formula & symmetry & system & method & remark & result & experiment \\
\hline
EuAuIn & Pnma & - & PBE+U & - & a-axis lattice constant 7.701 Å; length of lattice vector b 4.761 Å; cell parameter along the c axis 8.661 Å & a = 7.552, b = 4.722, c = 8.423 Å (single crystal, single-crystal X-ray diffraction, on the paper's own axes) \\
TiSe2O6 & P21/c & - & DFT-PBEsol & - & a-axis lattice constant 4.765 Å; length of lattice vector b 8.352 Å; cell parameter along the c axis 6.792 Å; mass density 3.958 g/cm3; ⟨dNN⟩ 1.739 Å; cell angle beta (conventional cell) 110.5 degrees & a = 4.741, b = 8.255, c = 6.755 Å (crystal structure determination, on the paper's own axes) \\
RuCo2NiSi8 & C2/m & biaxial ε∥ = +2%, (100) plane & DFT-r2SCAN & - & a-axis lattice constant 12.56 Å; length of lattice vector b 3.863 Å; cell parameter along the c axis 6.771 Å; mass density 5.161 g/cm3; ⟨dNN⟩ 2.321 Å; shortest bond length from Co to its first coordination sphere 2.283 Å & - \\
RuPtNi2Ge4 & Pm & biaxial ε∥ = +1.5%, (010) plane & DFT (LDA) & - & a-axis lattice constant 5.676 Å; length of lattice vector b 3.183 Å; cell parameter along the c axis 6.210 Å; mass density 10.42 g/cm3; ⟨dNN⟩ 2.379 Å; shortest bond length from Pt to its first coordination sphere 2.441 Å & - \\
Si5C3Ge2 & R3m & at 1.5 GPa & DFT-PBEsol & - & a-axis lattice constant 3.474 Å; cell parameter along the c axis 43.25 Å; mass density 3.546 g/cm3; ⟨dNN⟩ 2.045 Å; shortest bond length from Ge to its first coordination sphere 1.987 Å; first-shell Ge bond distance (max.) 2.336 Å & - \\
14H-SiC & - & - & DFT-PBE & - & a-axis lattice constant 3.095 Å; cell parameter along the c axis 35.43 Å; mass density 3.172 g/cm3; ⟨dNN⟩ 1.895 Å; closest interatomic contact involving silicon 1.894 Å & a = 3.08, c = 35.277 Å (diffraction); SiC (phase not stated): density = 3200 kg/m³ (filament) \\
NbW & Cmmm & at 12 GPa & DFT-PBE & - & a-axis lattice constant 3.180 Å; length of lattice vector b 4.485 Å; cell parameter along the c axis 4.533 Å; mass density 14.22 g/cm3; ⟨dNN⟩ 2.749 Å; closest interatomic contact involving tungsten 2.749 Å & - \\
Mn2NiS2Se & P3m1 & biaxial ε∥ = +2%, (11-20) plane & DFT-PBEsol & - & a-axis lattice constant 3.528 Å; cell parameter along the c axis 8.729 Å; mass density 5.615 g/cm3; ⟨dNN⟩ 2.382 Å; shortest bond length from Ni to its first coordination sphere 2.228 Å; first-shell Ni bond distance (max.) 2.270 Å & - \\
Sc3GaAl2N6 & Cm & - & DFT-PBEsol & - & a-axis lattice constant 17.81 Å; length of lattice vector b 3.336 Å; cell parameter along the c axis 4.928 Å; mass density 3.886 g/cm3; ⟨dNN⟩ 1.956 Å; cell angle beta (conventional cell) 90.07 degrees & - \\
W2SeO9 & P4/mmm & - & DFT-PBE & - & a-axis lattice constant 3.809 Å; cell parameter along the c axis 11.32 Å; mass density 5.971 g/cm3; ⟨dNN⟩ 1.890 Å; shortest bond length from W to its first coordination sphere 1.898 Å; first-shell W bond distance (max.) 1.919 Å & - \\
ordered Ga0.5Al0.5Sb & C2/m & - & DFT-r2SCAN & - & a-axis lattice constant 6.577 Å; length of lattice vector b 5.008 Å; cell parameter along the c axis 6.506 Å; mass density 6.093 g/cm3; ⟨dNN⟩ 2.825 Å; cell angle beta (conventional cell) 120.1 degrees & - \\
TaNb2N3 & Amm2 & +4.5% uniaxial strain along [010] & DFT-PBEsol & - & a-axis lattice constant 2.846 Å; length of lattice vector b 3.063 Å; cell parameter along the c axis 15.02 Å; mass density 10.37 g/cm3; ⟨dNN⟩ 2.203 Å; shortest bond length from N to its first coordination sphere 2.187 Å & - \\
ordered Sb2Se1.5Te1.5 & - & isolated sheet & DFT-PBE & - & a-axis lattice constant 4.186 Å; length of lattice vector b 7.216 Å; ⟨dNN⟩ 2.895 Å; vertical height h between the lowest and highest atoms 7.600 Å; shortest bond length from Te to its first coordination sphere 2.996 Å; first-shell Te bond distance (max.) 3.148 Å & - \\
SnGeSi2O8 & C2 & biaxial ε∥ = +3.6%, (001) plane & DFT-PBEsol & - & a-axis lattice constant 7.393 Å; length of lattice vector b 7.378 Å; cell parameter along the c axis 7.189 Å; mass density 3.180 g/cm3; ⟨dNN⟩ 1.667 Å; ε⊥ (normal to the (001) plane) -0.841 % & - \\
MnCu3 & Cmmm & [010] axis strained uniaxially by +1.5% & DFT-PBEsol & not the ground state & a-axis lattice constant 5.131 Å; length of lattice vector b 7.259 Å; cell parameter along the c axis 2.571 Å; mass density 8.518 g/cm3; ⟨dNN⟩ 2.565 Å; shortest bond length from Cu to its first coordination sphere 2.565 Å & - \\
Si3C2Sn & P3m1 & -2.4% biaxial strain in the (0001) plane & DFT-PBE & - & a-axis lattice constant 3.428 Å; cell parameter along the c axis 9.109 Å; mass density 4.067 g/cm3; ⟨dNN⟩ 1.980 Å; shortest bond length from Sn to its first coordination sphere 2.172 Å; first-shell Sn bond distance (max.) 2.172 Å & - \\